Sr2Pd2Ag in Immm
functional: r²SCAN
min. optical phonon freq. at Γ (imag. as negative): 70.94 1/cm

Ca2BiBr in R-3m
functional: HSE
theoretical bandgap energy: 1.15 eV

CaBi2O4 in C2/m
functional: HSE
theoretical min. direct gap: 3.158 eV

RhCu2Zn3 in P4/mmm
functional: GGA-PBEsol
electronic density of states near the Fermi level (within about 0.2 eV): 0.293 states/eV per atom
shear modulus (VRH average): 51.43 GPa
Hill Young's modulus E_H: 138.6 GPa
elastic stiffness coefficient c11: 184.3 GPa
elastic stiffness coefficient c12: 134.7 GPa
elastic stiffness coefficient c13: 142.6 GPa

Hf2Pd3Ag in P4mm, +1% uniaxial strain along [001]
functional: GGA-PBEsol
average volume per atom: 16.9 Å³ per atom

RbCdP in P63/mmc, at the lattice parameters of KCdP
functional: GGA-PBEsol
min. optical phonon freq. at Γ (imag. as negative): 56.66 1/cm

VZn3Ga3 in R-3m
functional: PET-MAD-S 1.6 (machine-learned potential)
min. optical phonon freq. at Γ (imag. as negative): 62.05 1/cm

SiC2N4 in Pn-3m, P = 2 GPa
functional: HLE16
theoretical min. direct gap: 4.873 eV

Cd5HgS4Se2 in P3m1
functional: PET-OMAD-S+D3(BJ) (machine-learned potential)
remark: without LO-TO splitting
ω_max(Γ): 302 1/cm

K2CaZrS4 in P2/m
functional: GGA-PBEsol
hole eff. mass (directional harmonic avg.): 0.548 m_0
shear modulus (VRH average): 29.37 GPa
Hill Young's modulus E_H: 72.59 GPa
Poisson's ratio (Voigt–Reuss–Hill average): 0.236
aggregate compressional wave velocity V_P: 5.396 km s⁻¹

CaPdO3 in R-3
functional: PET-OMat-S (machine-learned potential)
bulk modulus K: 127 GPa

coloradoite (mercuric telluride)
functional: Stillinger-Weber (force field)
remark: without LO-TO splitting
ω_max(Γ): 171 1/cm
experimental value: HgTe (zinc blende, F-43m): highest zone-centre phonon 116 cm⁻¹ (film, 1.5 K, resonant Raman scattering)

Pd2FeAu in P4/mmm
functional: EAM (force field)
remark: without LO-TO splitting
ω_max(Γ): 228 1/cm

L12 Ni3Mn in Pm-3m, on the lattice of Ni3Pd
functional: WC
remark: doubtful
avg. Fermi velocity v_F: 2.293 10⁵ m/s

K2Na2SeTe in P4mm
functional: GGA-PBEsol
min. optical phonon freq. at Γ (imag. as negative): 68.32 1/cm
mean high-frequency relative permittivity: 4.191
directionally averaged long-wavelength refractive index: 2.047
extraordinary minus ordinary refractive index: -0.022

Pt3Ni2Au in P4/mmm, P = 7.5 GPa
functional: AM05
net spin moment: 0.35 μB per atom